Calculated properties

According to EAM (force field), TiMo5 (P4/mmm) has a volume of 16 A^3/atom. At the DFT-LDA level, tetragonal AsB2P (P-4m2) shows a volume of 12 A^3/atom. According to PBE0, rhombohedral AgCuO6V2 (R3) (remark: doubtful: it relaxed to a cell whose proportions differ from the given one's by over 8%) has a volume of 12 A^3/atom. At the DFT (r2SCAN) level, orthorhombic Ge2IrRu (Pmc21) shows a volume of 15 A^3/atom. According to DFT (PBEsol), tetragonal Te2Y (P4/nmm) has a volume of 28 A^3/atom. At the r2SCAN+D3(BJ)-ATM+SOC level, hexagonal AsAuCa (P-6m2) (+1.5% uniaxial strain along [1-100]) shows a volume of 22 A^3/atom. At the PET-OMat-S (machine-learned potential) level, trigonal Al2GaN4Sc (P3m1) (+0.5% uniaxial strain along [0001]) shows a volume of 12 A^3/atom. According to DFT-LDA, BaPt2Ni (R-3m) has a volume of 22 A^3/atom. According to SevenNet-l3i5 (machine-learned potential), CrRh2Sn (I4/mmm) (-1% uniaxial strain along [110]) has a volume of 15 A^3/atom. At the DFT (PBEsol) level, TaSi (Cmcm) shows a volume of 15 A^3/atom. According to DFT (PBEsol), WC-type MoN has a volume of 10 A^3/atom. Experimentally, MoN (P63mc) has a volume of 10.01 Å³/atom (diffraction). At the GFN1-xTB (tight binding) level, rhombohedral CdPb3Se2Te2 (R3m) shows a volume of 28 A^3/atom. According to DFT (r2SCAN), hexagonal CFKO3Sr (P-6m2) (-1% biaxial strain in the (0001) plane) has a volume of 16 A^3/atom. In experiments on unstrained CFKO3Sr (P-6m2), the volume is 16.07 Å³/atom (293 K, diffraction). At the N12 level, trigonal AlAsIn2P2 (P3m1) shows a volume of 24 A^3/atom. According to optB88-vdW, rhombohedral AuCs3K2Sb2 (R-3m) has a volume of 42 A^3/atom. According to SevenNet-l3i5 (machine-learned potential), orthorhombic O5RbSr2Ta (Immm) has a volume of 17 A^3/atom. At the DFT (r2SCAN) level, GaAl4N5 (Immm) (at 9 GPa) shows a volume of 8 A^3/atom. At the DFT (r2SCAN) level, tetragonal BeCdO2 (I-42d) (+1% uniaxial strain along [100]) shows a volume of 10 A^3/atom. At the DFT (PBEsol) level, monoclinic AgAu2Cl6K3 (C2/m) shows a volume of 37 A^3/atom. At the DFT (r2SCAN) level, rhombohedral Sb2Ta3 (R-3m) shows a volume of 21 A^3/atom. At the DFT (PBEsol) level, DyNi2O6 (P-31m) shows a volume of 10 A^3/atom. According to DFT (PBEsol), orthorhombic Al2NiSc (Cmcm) has a volume of 16 A^3/atom. According to WC, rhombohedral AgAlS2 (R-3m) has a volume of 20 A^3/atom. In the lab, AgAlS2 (P3m1) shows a volume of 18.14 Å³/atom (diffraction). According to r2SCAN+rVV10, Ga4Al3NP6 (R3m) has a volume of 19 A^3/atom.